Computed values

## Co2 Cu1 Nb1 (space group Fm3̄m), copper-site gold, 1 in 8
PET-OMat-S (machine-learned potential) results
energy of substitution: 0.23 eV

## Ga4 Sc1 V2(101) surface (space group I4/mmm), 8.0 Å film
HSE06 hybrid DFT results
near-Fermi-level density of states (DOS, window half-width ≈ 0.2 eV): 0.571 states/eV per atom

## Hf1 N2 Zr1 (space group P6̄m2)
DFT (PBEsol) results
near-Fermi-level density of states (DOS, window half-width ≈ 0.4 eV): 0.251 states/eV per atom
shear modulus (VRH average): 163.9 GPa
isotropic Young's modulus in the Voigt–Reuss–Hill (VRH) scheme: 409.4 GPa
C11: 523.8 GPa
C12: 150.5 GPa
C13: 134.3 GPa

## Ac2 Br1 I1 La4 O8 (space group I4/mmm)
DFT (PBEsol) results
harmonic mean of the directional hole effective masses: 1.653 m0
AcLa₂O₄I–AcLa₂O₄Br mixing energy (P4/mmm endmembers as reference): 0.940 meV/atom

## Al2 Pd1 (space group Fm3̄m)
r2SCAN+rVV10 results
remark: doubtful
near-Fermi-level density of states (DOS, window half-width ≈ 0.4 eV): 0.329 states/eV per atom

## Be1 Te4 Zn3 (space group P4̄3m)
DFT (PBEsol) results
calculated width of the largest electronic gap close to EF: 1.778 eV
calculated energy separation between the highest filled and lowest empty states: 1.778 eV

## BiSeI (bismuth selenoiodide) (space group Pnma)
r2SCAN meta-GGA results
formation energy from the elements: -0.56 eV per atom
experiment: formation enthalpy = -102.4 kJ/mol (powder, 298 K, EMF with an ionic-liquid electrolyte)

## Mo2 O6 Ti1 V1 (space group R3)
DFT (PBEsol) results
remark: doubtful: it relaxed to a cell whose proportions differ from the given one's by over 8%
near-Fermi-level density of states (DOS, window half-width ≈ 0.4 eV): 0.585 states/eV per atom
spin polarisation near the Fermi level: -14.43 %
largest on-site spin moment: 0.886 μB

## Cd1 Mg2 S4 Zn1 (space group Cm)
SevenNet-0 (machine-learned potential) results
bulk elastic modulus: 57 GPa

## Ag1 Ba1 Mg1(001) surface (space group Pnma), 17.9 Å film
DFT (PBEsol) results
surface formation energy: 0.61 J/m2

## Ba2CoSi2O7 (space group P-421m)
TASK results
largest on-site spin moment: 2.711 μB

## Ir1 Mn1 Rh1 Ta1 (space group I4̄m2), neutral iridium-on-tantalum antisite defect, 32-atom cell, from the pure elements
MACE-MPA-0 (machine-learned potential) results
formation enthalpy: 1.21 eV

## CdZnSi2P4 (space group I-4), Au substituting for Cd, 1 in 5
r2SCAN+D4 results
energy of substitution: 1.04 eV

## C15 TaCr₂, chromium-site iridium, 1 in 16
r2SCAN-L results
near-Fermi-level density of states (DOS, window half-width ≈ 0.4 eV): 1.128 states/eV per atom

## Cu2 Hg1 Se3 Sn1 Te1 (space group Cm), neutral mercury-on-tin antisite defect, 32-atom cell
optPBE-vdW results
near-Fermi-level density of states (DOS, window half-width ≈ 0.4 eV): 0.361 states/eV per atom

## CaLa2Ag3Au3 (space group P-62m)
vdW-DF2 results
near-Fermi-level density of states (DOS, window half-width ≈ 0.4 eV): 0.668 states/eV per atom

## Ir3 Rh3 Ti2 (space group P6̄m2), neutral missing titanium atom (site 1 of 2), 24-atom cell, from the pure elements
HSE06 hybrid DFT results
remark: doubtful: it includes the strain energy of another functional's geometry
formation enthalpy: 5.18 eV

## Pt1 Sn1 Te1 (space group Pca2₁), neutral platinum-on-tellurium antisite defect, 24-atom cell, from the pure elements
AM05 results
remark: doubtful: it includes the strain energy of another functional's geometry
formation enthalpy: 2.10 eV

## Ag1 Ga1 Pt2 (space group P4/mmm), neutral platinum self-interstitial, 32-atom cell
r2SCAN meta-GGA results
near-Fermi-level density of states (DOS, window half-width ≈ 0.4 eV): 0.266 states/eV per atom

## C6 Ge5 Si3 (space group Cm), germanium-site bismuth (site 4 of 5), 1 in 15
DFT (PBEsol) results
near-Fermi-level density of states (DOS, window half-width ≈ 0.4 eV): 0.152 states/eV per atom

## Al1 Rh2 Ta1(100) surface (space group I4/mmm), 4.0 Å film
mBEEF results
work function: 4.66 eV

## YIrBi (space group P31m)
DFT (PBEsol) results
near-Fermi-level density of states (DOS, window half-width ≈ 0.4 eV): 0.481 states/eV per atom

## Ba2 O5 W1 (space group Pnma), barium-site strontium (site 1 of 2), 1 in 8
DD-r2SCANH results
calculated width of the largest electronic gap close to EF: 5.188 eV
calculated energy separation between the highest filled and lowest empty states: 5.188 eV
experiment: undoped Ba2 O5 W1 (Pnma): band gap = 3.9 eV (powder, UV-vis diffuse reflectance)

## perovskite zinc metagermanate (space group Pnma), germanium-site gallium, 1 in 8
DFT (PBEsol) results
energy of substitution: 1.27 eV

## TiCoGe (space group P31m), Sb substituting for Ge (next to 6 Co and 3 Ti), 1 in 9
HSE06 hybrid DFT results
near-Fermi-level density of states (DOS, window half-width ≈ 0.4 eV): 0.283 states/eV per atom
spin polarisation near the Fermi level: -26.66 %
net spin magnetisation per cell: 9.258 μB
largest on-site spin moment: 1.710 μB

## CdZn2STeSe (space group I212121)
optPBE-vdW results
remark: doubtful: it includes the strain energy of another functional's geometry
formation energy from the elements: -0.48 eV per atom

## BiInO₃ (bismuth indate) (space group Pnma), indium-site thallium, 1 in 8
DFT-LDA results
calculated width of the largest electronic gap close to EF: 1.871 eV
calculated energy separation between the highest filled and lowest empty states: 1.871 eV

## Hf1 Mn3 Ta2 (space group P4/mmm)
MACE-MPA-0 (machine-learned potential) results
formation energy from the elements: -0.27 eV per atom

## Cu3 Mg3 Y1, (0001) surface slab, about 9 Å thick (on the ordered crystal's own axes), with Cd for the outermost Mg
DFT (PBEsol) results
near-Fermi-level density of states (DOS, window half-width ≈ 0.2 eV): 0.547 states/eV per atom

## N3 O2 Zr8 (space group C2/m)
SevenNet-l3i5 (machine-learned potential) results
shear modulus (VRH average): 69.29 GPa
isotropic Young's modulus in the Voigt–Reuss–Hill (VRH) scheme: 184.9 GPa
Poisson's ratio (Voigt–Reuss–Hill average): 0.334
vL (polycrystal): 6.302 km/s
transverse elastic wave velocity in the polycrystal: 3.146 km/s
elastic Debye temperature θD: 429.3 K

## Cu3Au-type Pt₃Sn, platinum-site gold, 16.7% Au
DFT-LDA results
near-Fermi-level density of states (DOS, window half-width ≈ 0.4 eV): 0.437 states/eV per atom

## Al13 Co4 (space group Pnnm)
HSE06 hybrid DFT results
formation energy from the elements: -0.30 eV per atom